InGeCrF6 (space group P3, trigonal) | TM | me*: 1.46 m0
Mg2Al2S2Se3 (space group P-3m1), -3% uniaxial strain along [1-100] | r2SCAN+D3(BJ) | theoretical direct gap Eg,dir: 2.111 eV
YO (space group P63/mmc) | PBEsol (remark: doubtful) | average vF: 3.736 10⁵ m/s
Pb3SnSe4 (space group R-3m, rhombohedral), ε_biax = -3% in the (0001) plane | GFN1-xTB (tight binding) | E_strain: 11.96 meV atom⁻¹ | average in-plane stress (tensile positive): -2.428 GPa
Sr6AuN (space group C2/m, monoclinic) | PET-MAD-S 1.6 (machine-learned potential) (remark: without LO-TO splitting) | ω_max(Γ): 277 cm-1
Na2TlInI4 (space group P2/m, monoclinic) | r2SCAN+rVV10 | formation energy per atom: -1.22 eV per atom
Pb2CdTeO6 (space group Fm-3m, cubic) | HSE06 | crystallographic density Dx: 8.860 g/cm^3 | mean distance to the closest neighbouring atom: 2.140 Å | cell length a: 8.255 Å | mean Pb-site bond distance (CN = 12): 2.923 Å; vs observed: Pb2CdTeO6 (monoclinic): density = 8.932 g/cm³ (calculated from X-ray cell)
In4GaAsP4 (space group R3m, rhombohedral) | PBEsol | average volume per atom: 24.9 Å³ per atom
MnHfF6 (space group R-3, rhombohedral), using the MnTiF6 cell parameters | r2SCAN | mean distance to the closest neighbouring atom: 2.009 Å | mean Hf-site bond distance (CN = 6): 1.998 Å
Sn4Se5S3 (space group Cm, monoclinic) | MACE-MPA-0 (machine-learned potential) | formation energy per atom: -0.37 eV per atom
NiAs-type BaO (space group P63/mmc) | DD-r2SCANH | theoretical bandgap: 4.73 eV; vs observed: BaO (rocksalt, Fm-3m): band gap = 4.0 eV
Y2GaTe (space group R-3m) | PBEsol | lowest q = 0 optical phonon frequency ν_opt (minus sign if imaginary): 122.2 cm-1 | basal-plane ρe-ph at 300 K: 32.09 μΩ cm | phonon-limited resistivity along the c axis at 300 K: 59.01 μΩ cm | λep: 0.330 | mean free path of electrons at 300 K: 6.967 nm
CuAu-ordered InCuTe2 (space group P-4m2) | TM | average volume per atom: 29.5 Å³ per atom; vs observed: InCuTe2 (I-42d): volume = 29.33 Å³/atom (diffraction)
Mg2Cd3ZnSe6 (space group C222, orthorhombic) | LDA | me*: 0.10 m0
LiSrRhF6 (space group P312, trigonal) | LDA | formation energy per atom: -2.88 eV per atom
Pt3PdSi2 (space group Cm, monoclinic) | PET-OMat-S (machine-learned potential) (remark: doubtful: the cell is unstable against strain in DFT) | G_Hill: 31.34 GPa | polycrystalline Young's modulus (Hill): 88.99 GPa | Voigt-Reuss-Hill Poisson ratio ν_VRH: 0.420 | longitudinal wave velocity of the polycrystalline aggregate: 4.146 km s⁻¹ | transverse acoustic velocity vT in polycrystalline form: 1.541 km s⁻¹ | Debye temperature from elastic constants: 208.1 K
Al3B3As4Sb2 (space group P3m1, trigonal), ε_biax = +0.75% in the (0001) plane | r2SCAN | lowest q = 0 optical phonon frequency ν_opt (minus sign if imaginary): 44.12 cm-1
ZrTiAg (space group I4mm, tetragonal) | PBEsol | N(E) within ~0.2 eV of EF: 0.738 states/eV per atom | average vF: 3.185 10⁵ m/s | G_Hill: 45.86 GPa | polycrystalline Young's modulus (Hill): 121.8 GPa | C11: 179.2 GPa | C12: 62.55 GPa
ScC2 (space group P6/mmm, hexagonal), using the ScB2 cell parameters | HSE03 | N(E) within ~0.2 eV of EF: 0.414 states/eV per atom | average vF: 6.961 10⁵ m/s
CaCoAlSi2 (space group I-4m2, tetragonal) | HSE06 | formation energy per atom: -0.31 eV per atom
Sb2Se2Te (space group R3m, rhombohedral), under uniaxial strain of -2% in the [0001] direction | LDA | E_strain: 1.478 meV atom⁻¹ | uniaxial stress σ (positive in tension): -0.889 GPa
Sr2Au2Zn3Si3 (space group C2, monoclinic) | PET-OMat-S (machine-learned potential) (remark: doubtful: the cell and its end members may not have kept one structure) | ΔH_mix relative to SrAuZn3 (I4mm) and SrAuSi3 (I4mm): 28.48 meV atom⁻¹
SbAsS2F2 (space group Pmn2_1, orthorhombic) | SCAN+rVV10 | directionally averaged hole effective mass (harmonic mean): 0.893 m0
CoPdCu2N (space group P4/mmm) | r2SCAN | average volume per atom: 11.3 Å³ per atom